{"formula": "Mg2SiO4", "sg": "Cmc21", "case": "Sn substituting for Mg (4-fold site), 1 in 20", "xc": "DFT-HSE06", "computed largest spacing between adjacent energy levels near the Fermi level [eV]": 3.553, "computed highest occupied to lowest unoccupied eigenvalue gap [eV]": 3.553, "lab value": "undoped Mg2SiO4 (forsterite, Pnma): band gap = 8.7 eV (300 K, normal-incidence specular reflectance)"}
{"formula": "stannite Cu₂HgSnTe₄", "case": "zinc replacing copper (Zn_Cu), 1 in every 8 substituted", "xc": "DFT-HSE06", "computed largest spacing between adjacent energy levels near the Fermi level [eV]": 0.325, "computed highest occupied to lowest unoccupied eigenvalue gap [eV]": 0.000}
{"formula": "tetradymite-type Bi₂Se₂Te", "case": "arsenic replacing bismuth (As_Bi), 1 in every 14 substituted", "xc": "DD-RSH-CAM", "computed largest spacing between adjacent energy levels near the Fermi level [eV]": 1.105, "computed highest occupied to lowest unoccupied eigenvalue gap [eV]": 1.105, "lab value": "undoped Bi2Se2Te (alloy, R-3m): band gap = 0.25 eV (ARPES at 10-80 K)"}
{"formula": "BiIO₄", "sg": "Pca2₁, no. 29", "xc": "HSE06+D3(BJ)", "computed largest spacing between adjacent energy levels near the Fermi level [eV]": 3.584, "computed highest occupied to lowest unoccupied eigenvalue gap [eV]": 3.584, "lab value": "optical gap = 3.2 eV (powder, indirect, hydrothermal 24 h, 30 nm crystallites, diffuse reflectance Tauc plot)"}
{"formula": "AgP₂BiS₆", "sg": "P-1, no. 2", "case": "arsenic replacing sulfur (As_S) (site 2 of 6), 1 in every 24 substituted", "xc": "DFT-r2SCAN", "computed largest spacing between adjacent energy levels near the Fermi level [eV]": 0.670, "computed highest occupied to lowest unoccupied eigenvalue gap [eV]": 0.650, "lab value": "undoped AgP2BiS6 (P-1): band gap = 1.7 eV (powder, 295 K, diffuse reflectance)"}
{"formula": "K₂NaRhH₆", "sg": "P-3m1, no. 164", "xc": "DFT-r2SCAN", "computed largest spacing between adjacent energy levels near the Fermi level [eV]": 3.296, "computed highest occupied to lowest unoccupied eigenvalue gap [eV]": 3.296}
{"formula": "Mg₃ZnO₄", "sg": "C2/m, no. 12", "case": "neutral zinc-site vacancy (V_Zn), 32 atoms/cell", "xc": "DD-r2SCANH", "computed largest spacing between adjacent energy levels near the Fermi level [eV]": 3.638, "computed highest occupied to lowest unoccupied eigenvalue gap [eV]": 1.452, "net spin magnetisation per cell [Bohr magnetons]": 2, "maximum spin magnetic moment on a single atom [Bohr magnetons]": 0.623}
{"formula": "In4Ga4P7As", "sg": "P1", "case": "neutral Ga vacancy (site 1 of 4), 32-atom cell", "xc": "DFT-HSE06", "computed largest spacing between adjacent energy levels near the Fermi level [eV]": 1.178, "computed highest occupied to lowest unoccupied eigenvalue gap [eV]": 0.000}
{"formula": "Zn8S7Se", "sg": "P-4m2", "case": "In substituting for Zn (site 3 of 4), 12.5% In", "xc": "BEEF-vdW", "computed largest spacing between adjacent energy levels near the Fermi level [eV]": 0.985, "computed highest occupied to lowest unoccupied eigenvalue gap [eV]": 0.000}
{"formula": "Tl₃FeCl₅", "sg": "Fmmm, no. 69", "case": "neutral thallium-site vacancy (V_Tl) (9-fold site), 36 atoms/cell", "xc": "DFT (LDA)", "computed largest spacing between adjacent energy levels near the Fermi level [eV]": 1.086, "computed highest occupied to lowest unoccupied eigenvalue gap [eV]": 0.000}
{"formula": "Ag₄TiSe₄", "sg": "I-42m, no. 121", "case": "hafnium replacing titanium (Hf_Ti), 1 in every 4 substituted", "xc": "GW (G0W0 from r2SCAN)", "computed largest spacing between adjacent energy levels near the Fermi level [eV]": 1.603, "computed highest occupied to lowest unoccupied eigenvalue gap [eV]": 1.603}
{"formula": "rubidium tin trichloride (RbSnCl₃)", "sg": "R-3, no. 148", "xc": "DD-RSH-CAM", "computed largest spacing between adjacent energy levels near the Fermi level [eV]": 6.314, "computed highest occupied to lowest unoccupied eigenvalue gap [eV]": 6.314}
{"formula": "LuGe₂TaO₈", "sg": "I-4, no. 82", "xc": "DFT-HSE06", "computed largest spacing between adjacent energy levels near the Fermi level [eV]": 5.179, "computed highest occupied to lowest unoccupied eigenvalue gap [eV]": 5.179}
{"formula": "MgCu2SiS4", "sg": "Pmn21", "case": "Sr substituting for Mg, 1 in 4", "xc": "DD-PBE0", "computed largest spacing between adjacent energy levels near the Fermi level [eV]": 2.947, "computed highest occupied to lowest unoccupied eigenvalue gap [eV]": 2.947, "lab value": "undoped MgCu2SiS4 (Pmn21): band gap = 3.2 eV (powder, UV/Vis/NIR diffuse reflectance)"}
{"formula": "β-lithium phosphate", "sg": "Pmn2₁, no. 31", "case": "nitrogen replacing oxygen (N_O) (site 3 of 3), 1 in every 16 substituted", "xc": "optPBE-vdW", "computed largest spacing between adjacent energy levels near the Fermi level [eV]": 4.341, "computed highest occupied to lowest unoccupied eigenvalue gap [eV]": 0.622, "lab value": "undoped Li3PO4 (Pnma): optical gap = 8.16 eV (single crystal, 293 K, optical absorption edge at K = 100 cm-1)"}
{"formula": "MgVO₃", "sg": "Cmcm, no. 63", "xc": "mBJ", "remark": "doubtful", "computed largest spacing between adjacent energy levels near the Fermi level [eV]": 3.318}
{"formula": "Cd₃HgSe₃Te", "sg": "P3m1, no. 156", "case": "antimony replacing cadmium (Sb_Cd) (site 1 of 3), 8.33% Sb-doped", "xc": "DFT-HSE06", "computed largest spacing between adjacent energy levels near the Fermi level [eV]": 0.611, "computed highest occupied to lowest unoccupied eigenvalue gap [eV]": 0.000}
{"formula": "cotunnite-type calcium fluoride", "case": "barium replacing calcium (Ba_Ca), 12.5% Ba-doped", "xc": "HISS", "computed largest spacing between adjacent energy levels near the Fermi level [eV]": 10.71, "computed highest occupied to lowest unoccupied eigenvalue gap [eV]": 10.71, "lab value": "undoped CaF2 (Fm-3m): band gap = 12.5 eV"}
{"formula": "Mg2VO3", "sg": "C2/m", "case": "neutral Mg-on-V antisite, 48-atom cell", "xc": "PBEsol+U", "computed largest spacing between adjacent energy levels near the Fermi level [eV]": 1.239, "computed highest occupied to lowest unoccupied eigenvalue gap [eV]": 1.239}
{"formula": "FeAlF6", "sg": "R-3", "case": "neutral Al vacancy, 32-atom cell", "xc": "PBE0", "computed largest spacing between adjacent energy levels near the Fermi level [eV]": 4.350, "computed highest occupied to lowest unoccupied eigenvalue gap [eV]": 4.350, "net spin magnetisation per cell [Bohr magnetons]": 17, "maximum spin magnetic moment on a single atom [Bohr magnetons]": 4.309}
{"formula": "tetragonal perovskite potassium niobate", "case": "selenium replacing oxygen (Se_O) (next to 2 Nb), 1 in every 24 substituted", "xc": "DFT-HSE06", "computed largest spacing between adjacent energy levels near the Fermi level [eV]": 1.665, "computed highest occupied to lowest unoccupied eigenvalue gap [eV]": 1.665}
{"formula": "Bi3SbSe3Te3", "sg": "Cm", "xc": "HSE06+D3(BJ)", "computed largest spacing between adjacent energy levels near the Fermi level [eV]": 0.693, "computed highest occupied to lowest unoccupied eigenvalue gap [eV]": 0.693}
{"formula": "germanium disulfide (GeS₂)", "sg": "I-42d, no. 122", "case": "iodine replacing sulfur (I_S), 1 in every 20 substituted", "xc": "DFT-HSE06", "computed largest spacing between adjacent energy levels near the Fermi level [eV]": 1.444, "computed highest occupied to lowest unoccupied eigenvalue gap [eV]": 1.180, "net spin magnetisation per cell [Bohr magnetons]": 1, "maximum spin magnetic moment on a single atom [Bohr magnetons]": 0.226, "lab value": "undoped GeS2 (phase not stated): band gap = 3.4 eV"}
{"formula": "LiF₂H", "sg": "R-3m, no. 166", "xc": "WC", "computed largest spacing between adjacent energy levels near the Fermi level [eV]": 8.370, "computed highest occupied to lowest unoccupied eigenvalue gap [eV]": 8.370}